NbSSe in P3m1 was studied in GFN1-xTB (tight binding), where its volume equals 16.8 Å³ per atom. Within RPBE, 3C-elemental silver is found to have a density of states within about 0.2 eV of the Fermi level of 0.285 states/eV per atom and a mean Fermi velocity of 13.71 10⁵ m/s. Ir2Cu in I4/mcm (+2% biaxial strain in the (001) plane) was studied in PBE, where its density of states within about 0.2 eV of the Fermi level equals 1.220 states/eV per atom. Experimentally, unstrained LaFe4P12 (Im-3) has a band gap of 0 eV (a metal, no gap). Within PBEsol, LaFe4P12 in Im-3 (+0.75% biaxial strain in the (001) plane) is found to have a calculated band gap of 0.00 eV.